At the WC level, a (001)-cut slab of CdIn2 (~8 Å slab cut parallel to {111} of the cubic parent structure, with Sn occupying the outermost In sites) (remark: doubtful: the k-mesh, or the interpolation on it, may be too coarse) shows an average DOS within approximately ±0.2 eV of the Fermi level of 0.778 states/eV per atom.

According to PBEsol, the (010) surface of FeNiB2 (space group Pmn21, No. 31) (film thickness 5.1 Å) (remark: doubtful) has an average DOS within approximately ±0.2 eV of the Fermi level of 0.795 states/eV per atom.

According to PBEsol, YGe3 (space group Cmcm, No. 63) has an average DOS within approximately ±0.2 eV of the Fermi level of 0.321 states/eV per atom.

At the PBEsol level, the (100) surface of MoAs2 (molybdenum diarsenide) (space group I4/mmm, No. 139) (film thickness 6.7 Å) shows an average DOS within approximately ±0.2 eV of the Fermi level of 0.575 states/eV per atom.

At the PW91 level, CoCuAl2 (space group Pmn21, No. 31) shows an average DOS within approximately ±0.2 eV of the Fermi level of 0.467 states/eV per atom.

According to PBEsol, the (001) surface of CuAuSn (space group I4/mmm, No. 139) (film thickness 13.0 Å) has an average DOS within approximately ±0.2 eV of the Fermi level of 0.336 states/eV per atom.

According to PBE, a (0001)-cut slab of Ag (silver) (thickness of about 12 Å, with substitution of the outermost Ag by Al) has an average DOS within approximately ±0.2 eV of the Fermi level of 0.331 states/eV per atom.

At the PBE level, the (111) surface of fcc copper (film thickness 8.4 Å) shows an average DOS within approximately ±0.2 eV of the Fermi level of 0.343 states/eV per atom.

At the PBEsol level, the (100) surface of D023 ZrAl3 (space group I4/mmm) (6.0 Å film) shows an average DOS within approximately ±0.2 eV of the Fermi level of 0.683 states/eV per atom.

At the PBEsol level, the (11-20) surface of 1H-CaAlSi (film thickness 8.4 Å) shows an average DOS within approximately ±0.2 eV of the Fermi level of 0.540 states/eV per atom.

According to PBEsol, a (010)-cut slab of TiSi2 (titanium disilicide) (~10 Å thick) has an average DOS within approximately ±0.2 eV of the Fermi level of 0.544 states/eV per atom.

At the LDA level, ZrGeSi (space group Fdd2) shows an average DOS within approximately ±0.2 eV of the Fermi level of 0.348 states/eV per atom.

At the PBE level, the (100) surface of ordered TaAs0.5P0.5 (space group Imm2, No. 44) (film thickness 8.4 Å) shows an average DOS within approximately ±0.2 eV of the Fermi level of 0.551 states/eV per atom.

According to PBE, the (11-20) surface of Au3AgIn (space group P3m1, No. 156) (film thickness 9.2 Å) (remark: doubtful: the k-mesh, or the interpolation on it, may be too coarse) has an average DOS within approximately ±0.2 eV of the Fermi level of 0.367 states/eV per atom.

At the PBE level, the (11-20) surface of TiNiSi4 (space group R-3m, No. 166) (film thickness 5.5 Å) shows an average DOS within approximately ±0.2 eV of the Fermi level of 0.587 states/eV per atom.

According to PBEsol, B2 iron monoaluminide has an average DOS within approximately ±0.2 eV of the Fermi level of 1.116 states/eV per atom, an average vF of 3.069 10⁵ m/s, a spin polarization around the Fermi energy of -75.22 % and a highest spin moment of any atom of 0.757 μ_B. In experiments on it, the ordered moment is 0 μB (for Fe).

According to r2SCAN, the (0001) surface of hexagonal niobium disilicide (film thickness 8.8 Å) has an average DOS within approximately ±0.2 eV of the Fermi level of 0.711 states/eV per atom.

At the LDA level, a 2D sheet of TaInPI (space group P3m1, No. 156) (3 monolayers) shows an average DOS within approximately ±0.2 eV of the Fermi level of 0.575 states/eV per atom.

At the PBE level, the (001) surface of IrPt2 (space group Immm, No. 71) (film thickness 4.2 Å) shows an average DOS within approximately ±0.2 eV of the Fermi level of 2.718 states/eV per atom.

At the r2SCAN level, the (110) surface of fcc platinum (film thickness 8.4 Å) shows an average DOS within approximately ±0.2 eV of the Fermi level of 1.946 states/eV per atom.

According to PBEsol, the (110) surface of face-centered cubic palladium (film thickness 4.1 Å) has an average DOS within approximately ±0.2 eV of the Fermi level of 2.705 states/eV per atom.

According to PBE, Fe3Co2Ni (space group P4/mmm, No. 123) has an average DOS within approximately ±0.2 eV of the Fermi level of 1.028 states/eV per atom, a spin polarization around the Fermi energy of -71.53 % and a highest spin moment of any atom of 2.817 μ_B.

According to r2SCAN, a (111)-cut slab of Rh (rhodium) (thickness of about 11 Å, with substitution of the outermost Rh by Au) has an average DOS within approximately ±0.2 eV of the Fermi level of 1.063 states/eV per atom.

According to rSCAN, ordered WGe0.5Si1.5 (space group Amm2, No. 38) (remark: doubtful) has an average DOS within approximately ±0.2 eV of the Fermi level of 0.095 states/eV per atom.